Calculations on cadmium monoantimonide (CdSb) (Pbca) with SCAN yield a C<sub>33</sub> of 76.3 GPa, a C<sub>44</sub> of 14.4 GPa and a C<sub>66</sub> of 21.7 GPa.
Experiment gives Cd6Yb (I23) a = 15.638 Å (diffraction). Calculations on Cd<sub>6</sub>Yb (I23) with PBE+D3 yield a unit-cell edge length a of 15.504 angstrom.